Simulation summary

* CoFePd6 (space group P4/mmm): DFT (r2SCAN) incompressibility 182 GPa
* α-elemental tin: DFT-PBEsol incompressibility 42 GPa [experiment: bulk modulus = 43 GPa (diamond cubic (alpha))]
* AsLiSr (space group P63/mmc): PET-OMAD-S (machine-learned potential) incompressibility 40 GPa
* Sn4SSeTe2 (space group P4/mmm): SevenNet-l3i5 (machine-learned potential) incompressibility 43 GPa
* La3Zn4Si2 (space group P-62m), on the lattice of Sc3Zn4Si2: DFT (r2SCAN) incompressibility 178 GPa
* Li4O4Ru (space group I4/m): SevenNet-l3i5 (machine-learned potential) incompressibility 67 GPa
* AuCoTi6 (space group I4/mmm): SevenNet-l3i5 (machine-learned potential) (remark: doubtful: it relaxed to a cell whose proportions differ from the given one's by over 8%) incompressibility 124 GPa
* CPb2Sc4 (space group I4/mmm): DFT (r2SCAN) incompressibility 80 GPa
* MoAlGe (space group I4mm): hybrid DFT (HSE06) incompressibility 173 GPa
* Mg5O6Ta (space group C2/m): PET-OMat-S (machine-learned potential) incompressibility 139 GPa
* Ag2MgS2Se2Si (space group C2): DFT-PBEsol incompressibility 61 GPa
* MgScTa (space group I4mm): DFT-PBEsol incompressibility 77 GPa
* L21 Co2MnSi: SevenNet-0 (machine-learned potential) incompressibility 199 GPa
* Au2CZr2 (space group R-3m): DFT-PBEsol incompressibility 148 GPa
* LaSnO2Br (space group I4mm): DFT (r2SCAN) incompressibility 30 GPa
* PtSeTe (space group P-3m1): r²SCAN+D3(BJ) incompressibility 53 GPa